Simulation summary

We ran DFT (PBE) on BaSrHfSnO6 in P4/n and found that its cell volume per atom is 14.3 Å3/atom.
When AgGa2 in P4/mmm is calculated with DFT-LDA, the cell volume per atom is 17.1 Å3/atom.
In the lab, unstrained NiPS3 (monoclinic layered honeycomb, C2/m) shows an ordered moment of 1.05 μB (for Ni, quoted from earlier experiment). We ran rev-vdW-DF2 on NiPS3 (nickel hexathiohypodiphosphate) in C2/m (shear strain of +5.4% between the [010] and [001] directions) and found that its largest atomic spin magnetic moment is 1.035 μ_B, its strain energy Es is 2.072 meV/atom and its shear stress τ is 0.678 GPa.
When NbHf3O8 in Amm2 is calculated with DFT (PBEsol), the D(E) averaged from about 0.4 eV below to about 0.4 eV above EF is 0.308 states/eV per atom.
When GeSSe in P3m1 (-0.5% uniaxial strain along [1-100]) is calculated with PBE+D3(BJ), the cell volume per atom is 20.8 Å3/atom.
When a 2D form of GeS (germanium(II) sulfide) (biaxially strained in plane by -1%) is calculated with DFT (PBE), the average nearest-neighbor distance is 2.425 Å, the geometric thickness (center to center of the outermost atoms) is 2.568 Å, the min. S–1NN distance is 2.425 Å and the longest S–neighbour distance in the first coordination sphere is 2.461 Å.
In experiments on W (Im-3m), the C44 is 151.5 GPa (single crystal), the Poisson's ratio is 0.28 (bulk), the longitudinal speed of sound is 5174 m/s, the transverse speed of sound is 2879 m/s (bcc, polycrystal) and the Debye temperature is 384.3 K (from elastic constants, ultrasonic elastic constants at low temperature). When W (wolfram) in Im-3m is calculated with DFT (PBEsol), the elastic constant C44 is 151.7 GPa, the Poisson's ratio (Voigt–Reuss–Hill average) is 0.291, the aggregate compressional wave velocity VP is 5.249 km s⁻¹, the vt (polycrystal) is 2.852 km s⁻¹ and the Debye characteristic temperature from elastic data is 378.1 K.
When Cu2InGaSe4 in I-4 (+0.75% biaxial strain in the (110) plane) is calculated with PET-OMAD-S+D3(BJ) (machine-learned potential), the cell volume per atom is 22.2 Å3/atom.